Task: estimate the HSE03 result for Co1 Pt8 (I4/mmm) (+0.75% biaxial strain in the (001) plane).
Answer: net magnetic moment 0.5 μB/atom

Task: estimate the PET-OMAD-S+D3(BJ) (machine-learned potential) result for Cu2GaAlSeS3 (P1).
Answer: lowest optical phonon at the zone centre (negative if imaginary) 62.48 cm⁻¹

Task: estimate the DFT (LDA) result for ordered Sn0.25Ge0.75 (P-4m2) (+1.12% shear strain between [110] and [001]).
Answer: density of states within about 0.2 eV of the Fermi level 0.059 states/eV per atom, energy relative to the unstrained cell 0.453 meV/atom and shear stress 0.508 GPa

Task: estimate the HSE03 result for CsLi2BiBr6 (R-3) (+1% biaxial strain in the (10-10) plane).
Answer: calculated smallest direct gap 4.099 eV

Q: What does DFT (r2SCAN) give for O1 Se3 Si2 (C2)?
A: The formation energy is -1.0 eV/atom.

Task: estimate the hybrid DFT (HSE06) result for Ga1 Mo1 Ni1 (P-62m) (on the lattice of TaNiGa).
Answer: density of states within about 0.2 eV of the Fermi level 0.816 states/eV per atom

Q: What does DFT-PBEsol give for Co3 Rh2 Ta3 (Amm2)?
A: The bulk modulus is 257 GPa.

Q: What does DFT-PBEsol give for Al4 Nb1 Ti3 (Pm)?
A: The bulk modulus is 129 GPa.

Q: What does DFT (r2SCAN) give for Be1 Cd4 S2 Se3 (R3m) (remark: doubtful)?
A: The mean electronic relative permittivity is 6.003 and the long-wavelength refractive index (mean over directions) is 2.450.

Task: estimate the PET-OMat-S (machine-learned potential) result for C1 Si1 (Amm2) (remark: without LO-TO splitting).
Answer: highest zone-center phonon frequency 772 cm-1
In experiments on C1 Si1 (3C (zinc blende), F-43m), the highest zone-centre phonon is 797.5 cm⁻¹ (292 K, FTIR reflectance).

Q: What does DD-r2SCANH give for rhombohedral WS2?
A: The calculated band gap is 1.6 eV.
In the lab, WS2 (R3m) shows an optical gap of 2.07 eV (3R).

Task: estimate the HISS result for Ba2 Cu2 Hf1 S5 (C2/m).
Answer: mean electron effective mass 0.48 m_e

Task: estimate the DFT (r2SCAN) result for Mg3 S5 Se1 Zn3 (P3m1).
Answer: lattice constant a 3.937 Å, lattice constant c 19.36 Å, density 3.249 g/cm³ and mean distance to the nearest neighbour 2.378 Å

Q: What does AM05 give for F6 Pb1 Zn1 (R-3)?
A: The calculated smallest direct gap is 1.899 eV.

Task: estimate the rVV10 result for Ga1 In3 S1 Se3 (Cm) (at 2 GPa).
Answer: volume 27 Å³/atom

Task: estimate the DFT-PBEsol result for Heusler Rh2CuSn.
Answer: bulk modulus 205 GPa

Q: What does DFT (r2SCAN) give for B1 YAs?
A: The bulk modulus is 82 GPa.

Q: What does SevenNet-l3i5 (machine-learned potential) give for marcasite-type OsN2?
A: The lowest optical phonon at the zone centre (negative if imaginary) is 95.30 cm⁻¹.

Q: What does DFT (r2SCAN) give for SrMgPdSi2 (I-4m2)?
A: The resistivity from phonons at 300 K (in the basal plane) is 16.08 μΩ cm, the resistivity from phonons at 300 K (along c) is 16.55 μΩ cm, the electron-phonon coupling constant λ is 0.292 and the electrons' mean free path at 300 K is 11.99 nm.

Q: What does DFT-PBEsol give for O2 Si1 (P21/c) (-0.75% biaxial strain in the (100) plane)?
A: The volume is 15 Å³/atom.
Experimentally, unstrained O2 Si1 (P3221) has a volume of 12.57 Å³/atom (diffraction).

Q: What does HSE06+D3(BJ) give for Cu1 S3 Sn1 (R-3) (-2.25% uniaxial strain along [0001], other dimensions held)?
A: The density of states within about 0.2 eV of the Fermi level is 0.506 states/eV per atom.

Task: estimate the DFT-PBEsol result for In1 Li1 S2 (P3m1).
Answer: static dielectric constant 15

Task: estimate the DFT-PBEsol result for N4 Ta3 Ti3 (P4mm).
Answer: volume 12 Å³/atom

Q: What does DFT (r2SCAN) give for Ge6 Ta1 V2 (C222)?
A: The density of states within about 0.2 eV of the Fermi level is 0.471 states/eV per atom.

Task: estimate the SevenNet-0 (machine-learned potential) result for Mn3PtN antiperovskite (remark: not the ground state).
Answer: lowest optical phonon at the zone centre (negative if imaginary) 55.35 cm⁻¹

Q: What does DFT (r2SCAN) give for Nb5Mo3 (P4/mmm)?
A: The density is 9.184 g/cm³, the mean distance to the nearest neighbour is 2.775 Å, the lattice constant a is 3.232 Å, the lattice constant c is 13.02 Å and the mean distance from the Nb site to its first shell of neighbours is 2.977 Å.

Task: estimate the LAK result for Pt1 Ru3 Sc2 (R-3m).
Answer: calculated band gap 0.0 eV

Q: What does DFT-PBEsol give for Al1 Ga1 Te3 (Cc)?
A: The hole mass (harmonic mean over directions) is 0.521 m_e, the shear modulus (Hill average) is 17.40 GPa, the Young's modulus (Hill average) is 42.91 GPa, the highest zone-centre vibration of the computed cell is 341.9 cm⁻¹, the Poisson's ratio (Hill average) is 0.233 and the longitudinal speed of sound in a polycrystal is 3.117 km/s.

Q: What does HSE06+D3(BJ) give for Ge1 S4 Sc2 (R-3m)?
A: The formation energy is -1.0 eV/atom.

Task: estimate the PET-OMat-S (machine-learned potential) result for Mo1 Ta3 W2 (P2/m).
Answer: bulk modulus 229 GPa

Q: What does r2SCAN-L give for B2 Ta1 (P63/mmc)?
A: The volume is 10 Å³/atom.
Experiment gives B2 Ta1 (P6/mmm) a volume of 8.98 Å³/atom (diffraction).

Task: estimate the DFT (r2SCAN) result for Ag4 Pd4 Pt1 (I4/mmm) (+2% uniaxial strain along [001], other dimensions held) (remark: without LO-TO splitting).
Answer: highest zone-center phonon frequency 168 cm-1